At the r2SCAN level, PdO2F [C2221] (remark: without LO-TO splitting) shows an ω_max(Γ) of 1074 cm⁻¹.

According to HSE06, AlSiP [No. 156] has a theoretical E_g^dir of 2.727 eV.

At the DD-PBE0 level, AlBr2I [No. 2] (P = 2 GPa) shows a theoretical band gap E_g of 5.11 eV.

According to r2SCAN, sodium ozonide [No. 44] has a heat of formation of -0.55 eV atom⁻¹.

At the HSEsol level, InAu2Sb [No. 166] (+1.6% uniaxial strain parallel to [1-100]) shows an electronic density of states near the Fermi level (within about 0.2 eV) of 0.375 states/eV per atom, a mean Fermi velocity ⟨v_F⟩ of 12.51 10⁵ m/s, an elastic strain energy of -0.733 meV atom⁻¹ and a stress along the uniaxial loading direction (positive for tension) of -0.382 GPa.

At the PBEsol level, Mg5ZnO6 [No. 123] shows an average volume per atom of 9.4 Å^3/atom.

At the r2SCAN level, zinc metagermanate ilmenite shows a Tr(κ_L)/3 at room temperature of 11.14 W m-1 K-1, a lattice thermal conductivity perpendicular to the c axis at room temperature of 12.47 W m-1 K-1, a phonon thermal conductivity along the c-axis at room temperature of 8.486 W m-1 K-1 and an average lattice thermal conductivity of the isotopically pure crystal at room temperature of 11.36 W m-1 K-1.

At the HSE06 level, Cd2Hg2SSeTe2 [No. 35] shows a theoretical E_g^dir of 0.583 eV.

At the r2SCAN level, InGa3S2Se4 [No. 1] shows a heat of formation of -0.73 eV atom⁻¹.

At the LDA level, HfSnS2Se2 [No. 164] shows an average volume per atom of 22.3 Å^3/atom.

At the PBEsol level, MgCd2ZnS4 [P-42m] shows a mean electronic dielectric constant ε_∞ of 5.615, an orientationally averaged refractive index in the long-wavelength limit of 2.369 and a double refraction (n_e − n_o) of 0.013.

According to r2SCAN+D3(BJ), scheelite-type yttrium vanadate ((100) in-plane biaxial strain of -3%) has an ε_s of 15.6. In the lab, unstrained YVO4 (I41/amd) shows a static permittivity of 11.03 (polycrystal, microwave TE01δ resonator).